Computed values

formula & symmetry & system & functional & result & measured \\
\hline
wurtzite BeO & P63mc & - & PET-MAD-S 1.6 (machine-learned potential) & volume per atom 6.8 Å³ per atom & volume = 6.90 Å³/atom (diffraction) \\
wurtzite ZnS & P63mc & -3% biaxial strain in the (11-20) plane & HSE06@PBE & calculated energy band gap 3.59 eV & unstrained ZnS (2H, P63mc): band gap = 3.91 eV (2 K, gap at Gamma) \\